DFT results

| Formula | Space group | System | Method | Volume [Å3/atom] | experiment |
|---|---|---|---|---|---|
| LaPb<sub>3</sub> | No. 221 | - | WC | 30 | volume 29.52 Å³/atom (diffraction) |
| NaNbN<sub>2</sub> | No. 166 | - | DFT (r2SCAN) | 12 | - |
| LiBaF<sub>3</sub> | No. 221 | P = 6 GPa | rev-vdW-DF2 | 12 | - |
| TaTiC | No. 156 | - | DFT-PBEsol | 13 | - |
| wurtzite AlN | P63mc | - | PET-OMat-S (machine-learned potential) | 11 | volume 10.43 Å³/atom (diffraction) |
| rock salt HfN | No. 225 | -1.2% equibiaxial strain in (110) | DFT-PBE | 11 | unstrained HfN (Fm-3m): volume 11.53 Å³/atom (diffraction) |
| AlB<sub>2</sub>N<sub>3</sub> | No. 119 | +0.5% equibiaxial strain in (100) | DFT (LDA) | 7 | - |
| Au | Fm-3m | -1% biaxial strain in the (001) plane | PET-OMat-S (machine-learned potential) | 18 | unstrained Au (Fm-3m): volume 16.88 Å³/atom (293 K, diffraction) |
| LuAsO<sub>3</sub> | No. 167 | - | DFT (r2SCAN) | 14 | - |
| zinc-blende AlP | F-43m | - | rSCAN | 20 | - |
| hexagonal diamond Si | No. 194 | +1% equibiaxial strain in (0001) | DFT-PBE | 21 | unstrained Si (Fd-3m): volume 20.02 Å³/atom (298 K, diffraction) |
| NaInSe<sub>2</sub> | No. 166 | - | DFT (LDA) | 23 | volume 23.79 Å³/atom (diffraction) |